Computed values

orthorhombic GeS (space group Pnma, orthorhombic), atomically thin sheet, 1-layer-thick film / rev-vdW-DF2 / electron affinity 3.52 eV; vs experimental value: GeS (Pnma): electron affinity = 4.11 eV (photoemission ionisation energy minus band gap)
alpha-SnS, atomically thin sheet, thickness of 2 layers / vdW-DF-cx / electron affinity 3.34 eV; vs experimental value: SnS (Pnma): electron affinity = 3.65 eV (single crystal, 300 K, XPS and IPES)
ScCl3, sheet / HSE03 / electron affinity 3.79 eV
PbGe3SSe2Te, sheet / DFT-PBE (remark: doubtful) / electron affinity 3.24 eV
YAlO$_{3}$(11-20) surface (space group R-3c, rhombohedral), thickness t = 10.6 Å / DFT-r2SCAN / electron affinity 2.05 eV
ordered In$_{0.5}$Al$_{0.5}$N(11-20) surface (space group R3m, rhombohedral), thickness t = 8.3 Å / HSE06@PBE / electron affinity 4.20 eV
Sn$_{2}$GeSTe$_{2}$(11-20) surface (space group P3m1, trigonal), thickness t = 4.2 Å / DFT-r2SCAN / electron affinity 3.74 eV
LaYO$_{3}$(11-20) surface (space group P3m1, trigonal), thickness t = 7.6 Å / DFT (LDA) / electron affinity 1.53 eV